Simulation summary

indium nitride InN (P42/mnm) / r2SCAN / V/N 16.4 Å³ per atom; vs experiment: InN (P63mc): volume = 15.39 Å³/atom (diffraction)
Al2Ga2Se3STe2 (Cm), 1 + 1 superlattice / PBEsol / V/N 27.3 Å³ per atom
HfZrB4 (P6/mmm), 2 + 2 superlattice / PET-OMat-S (machine-learned potential) / V/N 10.1 Å³ per atom
SnSi4C (Cm) / PBEsol / V/N 17.9 Å³ per atom